compound & symmetry & functional & cell volume per atom [A^3/atom] & experiment \\
\hline
KNi$_{2}$In$_{9}$ & P6/mmm & r2SCAN+rVV10 & 23.6 & volume = 23.64 Å³/atom (293 K, diffraction) \\
zinc-blende GaN & F-43m & GFN1-xTB (tight binding) & 12.9 & GaN (P63mc): volume = 11.52 Å³/atom (diffraction) \\
In$_{9}$AlGa$_{2}$N$_{12}$ & P31m & PBEsol & 14.3 & - \\
CsGaS$_{2}$-mC16 & - & PBE & 33.1 & volume = 30.83 Å³/atom (diffraction) \\